Q: What does MS2 give for Ga4SnS7 (Pc)?
A: The formation energy is -0.70 eV per atom.

Q: What does r2SCAN+rVV10 give for BiAgP2S6 (P-1)?
A: The formation energy is -0.35 eV per atom.

Q: What does PBE+D3 give for strontium aluminate (P21)?
A: The formation energy is -3.09 eV per atom.
Experimentally, it has a formation enthalpy of -2325 kJ/mol (298 K, Barin's thermochemical tables).

Task: estimate the r2SCAN+D4 result for A15 SnV3 (Pm-3n).
Answer: formation energy -0.16 eV per atom
Experiment gives SnV3 (Pm-3n) a formation enthalpy of -66.9 kJ/mol, or -0.173 eV/atom (cubic, 298 K).

Q: What does DFT (PBEsol) give for Hg3AsS4Br (P63mc)?
A: The formation energy is -0.23 eV per atom.

Q: What does DFT-LDA give for C15 V2Zr (Fd-3m)?
A: The formation energy is 0.05 eV per atom.

Task: estimate the MACE-MPA-0 (a learned potential that was trained on PBE), at its own relaxed structure and not DFT's result for neodymium tetraboride (P4/mbm).
Answer: formation energy -0.58 eV per atom
When NdB4 (P4/mbm) is measured, the formation enthalpy is -266 kJ/mol (give or take 0.016, at 298 K).

Task: estimate the r2SCAN-L result for rock-salt barium telluride.
Answer: formation energy -2.04 eV per atom
Measurements on it find a formation enthalpy of -269.6 kJ/mol.

Q: What does DFT (PBE) give for CaC2-type barium acetylide?
A: The formation energy is 0.07 eV per atom.
As measured, it has a formation enthalpy of -18 kcal/mol (298 K).

Q: What does PBE0 give for KNb3O8 (Cmcm)?
A: The formation energy is -2.74 eV per atom.

Task: estimate the r2SCAN meta-GGA result for β-Pt3Nb.
Answer: formation energy -0.72 eV per atom

Task: estimate the vdW-DF2 result for sodium molybdate (Fd-3m).
Answer: formation energy -2.42 eV per atom
In the lab, it shows a formation enthalpy of -1466 kJ/mol (powder, 298.15 K, solution calorimetry in NaOH solution).